Simulation summary

Compound & Space group & System & Method & Remark & Result & lab value \\
\hline
Mg2Hg3Te5 & No. 119 & - & HSE06 hybrid DFT & - & lattice constant a 4.626 Å; lattice constant c 32.41 Å; density 6.168 g/cm³; mean distance to the nearest neighbour 2.814 Å; shortest distance from Te to its first shell of neighbours 2.797 Å; longest distance from Te to its first shell of neighbours 2.846 Å & - \\
TiZr3S4Se4 & No. 156 & uniaxial [1-100] strain of +0.5% & r2SCAN+D3(BJ) & - & theoretical smallest direct gap 0.603 eV & - \\
BaCu2O2 & No. 141 & - & rigid-ion Morse (force field) & doubtful: it relaxed to a cell whose proportions differ from the given one's by over 8% & volume 16.1 Å³ per atom & volume 16.48 Å³/atom (diffraction) \\
ScAuAl & No. 189 & - & DFT (PBEsol) & - & formation energy -0.81 eV per atom & - \\
FeIr8 & I4/mmm & - & DFT (PBEsol) & - & density of states within about 0.2 eV of the Fermi level 0.928 states/eV per atom; spin polarisation near the Fermi level 7.95 %; largest spin moment on one atom 2.059 μB & - \\
Ag3HfF7 & No. 8 & uniaxial [100] strain of -1.2% & DFT (PBEsol) & doubtful & hole mass (harmonic mean over directions) 5.680 m_e & - \\
beta-indium(II) selenide & No. 194 & (0001) in-plane biaxial strain of -1% & r2SCAN+D3(BJ) & - & lowest optical phonon at the zone centre (negative if imaginary) 17.17 cm⁻¹ & - \\
Mg5SSeTe3 & R3m & +2.4% uniaxial strain along [1-100] & HSE06 hybrid DFT & - & theoretical smallest direct gap 2.441 eV; energy relative to the unstrained cell 2.261 meV/atom; uniaxial stress, positive in tension 1.053 GPa & - \\
Ba4SO3 & No. 215 & - & r2SCAN meta-GGA & - & theoretical band gap 2.70 eV & - \\
C2N2S3 & Pnma & on the lattice of C2N2Se3 & rVV10 & doubtful & hole mass (harmonic mean over directions) 3.372 m_e & - \\
Cd5Hg2S7 & No. 160 & - & r2SCAN meta-GGA & - & hole mass (harmonic mean over directions) 0.283 m_e & - \\
SrMnSb2 & No. 129 & - & EV93 & - & magnetic moment 0.00 μB per atom & - \\
Hf2Nb3N4 & No. 164 & - & r2SCAN meta-GGA & - & density 10.56 g/cm³; mean distance to the nearest neighbour 2.212 Å; lattice constant a 3.130 Å; lattice constant c 12.81 Å; mean distance from the Nb site to its first shell of neighbours 2.239 Å & - \\
MgAgInTe3 & Cm & - & DFT (PBEsol) & - & volume 33.2 Å³ per atom & - \\
MnCu14Ge & No. 123 & - & mTASK & - & density of states within about 0.4 eV of the Fermi level 0.272 states/eV per atom; spin polarisation near the Fermi level 1.41 %; largest spin moment on one atom 4.318 μB & - \\
CaMgSb & I4/mmm & -2% uniaxial strain along [001] & r2SCAN meta-GGA & - & volume 26.4 Å³ per atom & - \\
C10H6Te2 & No. 2 & under biaxial strain of -3.6% in the (001) plane, other dimensions fixed & r2SCAN+D4+SOC & - & hole mass (harmonic mean over directions) 1.720 m_e & - \\
La6Bi3PTe2 & C2/m & - & PET-MAD-S 1.6 (machine-learned potential) & without LO-TO splitting & highest zone-center phonon 200 cm⁻¹ & - \\
Co3Ga & No. 221 & (001) in-plane biaxial strain of -1% & r2SCAN meta-GGA & - & magnetic moment 1.13 μB per atom & - \\
Bi2O2Se & I4/mmm & -0.8% uniaxial strain along [100] & DFT (PBEsol) & - & volume 18.2 Å³ per atom & unstrained Bi2O2Se (I4/mmm): volume 18.49 Å³/atom (diffraction) \\
VIrCoGe & P4mm & - & DFT-LDA & - & density of states within about 0.2 eV of the Fermi level 1.361 states/eV per atom; mean Fermi velocity 1.916 10⁵ m/s & - \\
MnPdPtO6 & No. 163 & - & HSE06 hybrid DFT & - & largest spin moment on one atom 3.052 μB & - \\
ZrCrPt6 & No. 123 & - & SevenNet-l3i5 (machine-learned potential) & - & elastic constant C44 81.49 GPa; Poisson's ratio (Hill average) 0.356; longitudinal speed of sound in a polycrystal 4.232 km/s; transverse speed of sound in a polycrystal 2.003 km/s; elastic Debye temperature 266.6 K & - \\
TiPdGe & Pnma & at 20 GPa & DFT (PBEsol) & - & density of states within about 0.4 eV of the Fermi level 0.393 states/eV per atom & - \\